Simulation summary

With PBE, we obtain for rhombohedral PbSb₂O₆ (space group #166) (under 4.5 GPa pressure) an atomic volume of 13.0 Å3/atom. When PbSb2O6 (P-31m) at ambient pressure is measured, the volume is 14.54 Å³/atom (diffraction). Calculations on tetragonal AgK₃Cs₂O₂Te (space group #115) with PBEsol yield an atomic volume of 33.2 Å3/atom. With PBE, we obtain for hexagonal PbPt (under biaxial strain of -0.5% in the (101̄0) plane) an atomic volume of 22.9 Å3/atom. Experimentally, unstrained PbPt (P63/mmc) has a volume of 21.49 Å³/atom (diffraction). Calculations on tetragonal GeO₂ (under biaxial strain of -3% in the (001) plane) with SevenNet-0 (machine-learned potential) yield an atomic volume of 9.4 Å3/atom. Experiment gives unstrained GeO2 (P42/mnm) a volume of 9.26 Å³/atom (diffraction). Calculations on ScAlO3 (space group R-3) (R3 order with 36% unlike pairs) with PBEsol yield an atomic volume of 10.1 Å3/atom. Measurements on ScAlO3 (Pnma) find a volume of 9.30 Å³/atom (293 K, diffraction). With PET-OMat-S (machine-learned potential), we obtain for hexagonal manganese cobalt nickel germanide Mn₂CoNiGe₂ (space group #187) an atomic volume of 12.4 Å3/atom. Calculations on tetragonal magnesium lead sulfide MgPbS₂ (space group #123) with LDA yield an atomic volume of 22.1 Å3/atom. With MEAM (force field), we obtain for bcc Ni (under 10 GPa pressure) an atomic volume of 10.4 Å3/atom. Measurements on Ni (Fm-3m) at ambient pressure find a volume of 10.94 Å³/atom (293 K, diffraction). Calculations on GaBP2 (space group P-6m2) with rVV10 yield an atomic volume of 21.2 Å3/atom. Calculations on rhombohedral ZnCdSeTe (space group #160) (under biaxial strain of +1.2% in the (101̄0) plane) with PBE yield an atomic volume of 30.4 Å3/atom. With PBE, we obtain for tetragonal lanthanum manganese silicide LaMn₂Si₂ (space group #139) (+1.5% uniaxial deformation along [110]) an atomic volume of 17.2 Å3/atom. Experiment gives unstrained LaMn2Si2 (I4/mmm) a volume of 17.96 Å³/atom (diffraction). With PBE+U, we obtain for hexagonal strontium lanthanum vanadium oxide Sr₃LaV₂O₉ (space group #194) an atomic volume of 14.8 Å3/atom. With PBE, we obtain for rock-salt SrS (space group Fm-3m) (at 4.5 GPa) an atomic volume of 25.7 Å3/atom. Measurements on SrS (Fm-3m) at ambient pressure find a volume of 27.27 Å³/atom (diffraction). With WC, we obtain for cubic barium zirconium titanium oxide Ba₂ZrTiO₆ (space group #225) (under biaxial strain of +1.5% in the (001) plane) an atomic volume of 13.9 Å3/atom. Calculations on In2PSb (space group Pmm2) with PET-OMAD-S (machine-learned potential) yield an atomic volume of 29.7 Å3/atom. With PBE, we obtain for trigonal SiC (space group #156) an atomic volume of 10.7 Å3/atom. In experiments on SiC (27-layer polytype, R3m), the volume is 10.34 Å³/atom (diffraction).